First-principles data

B3AlP4 (space group P-4m2) / WC / mean atomic volume: 14 Å³ per atom
Hf₂Zr₃O₁₀ (space group #166), at a pressure of 2 GPa / DFT (LDA) / mean atomic volume: 10 Å³ per atom
SiGe₅P₈ (space group #6) / DFT-PBE / mean atomic volume: 23 Å³ per atom
GeSi₂C₂Sn (space group #8), -3% uniaxial strain parallel to [001] / PET-OMAD-S (machine-learned potential) / mean atomic volume: 15 Å³ per atom
In₄YSb₃N₈ (space group #156) / DFT-PBEsol / mean atomic volume: 17 Å³ per atom
SiO₂ (space group #70) / PET-OMAD-S+D3(BJ) (machine-learned potential) / mean atomic volume: 14 Å³ per atom; vs experimental value: SiO2 (P3221): volume = 12.58 Å³/atom (298 K, diffraction)
PbZn₅S₂Se₄ (space group #8) / DFT-PBEsol / mean atomic volume: 23 Å³ per atom
Ba₂TiZrO₆ (space group #225) / rigid-ion Morse (force field) / mean atomic volume: 14 Å³ per atom
hexagonal NiSe, at a pressure of 2.5 GPa / DFT (LDA) / mean atomic volume: 14 Å³ per atom; vs experimental value: NiSe (P63/mmc) at ambient pressure: volume = 15.55 Å³/atom (diffraction)
CsRbMgSe2 (space group P-4m2) / DFT (LDA) / mean atomic volume: 33 Å³ per atom
PbPSe3 (space group P21/c) / PET-OMat-S (machine-learned potential) / mean atomic volume: 28 Å³ per atom
SrCaCd₂O₄ (space group #123) / DFT-PBE / mean atomic volume: 16 Å³ per atom
SiGe (space group #187) / PET-OMAD-S (machine-learned potential) / mean atomic volume: 21 Å³ per atom
Ta10Ge5Si (space group Fmm2), +1.2% biaxial strain in the (001) plane / DFT-PBEsol / mean atomic volume: 16 Å³ per atom
TaMo₂CrN₄ (space group #156), at a pressure of 6 GPa / DFT-r2SCAN (remark: doubtful) / mean atomic volume: 10 Å³ per atom
Ti₄AlN₃ (space group #194), -2.4% uniaxial strain parallel to [112̄0] / GFN1-xTB (tight binding) / mean atomic volume: 10 Å³ per atom; vs experimental value: unstrained Ti4AlN3 (P63/mmc): volume = 11.33 Å³/atom (diffraction)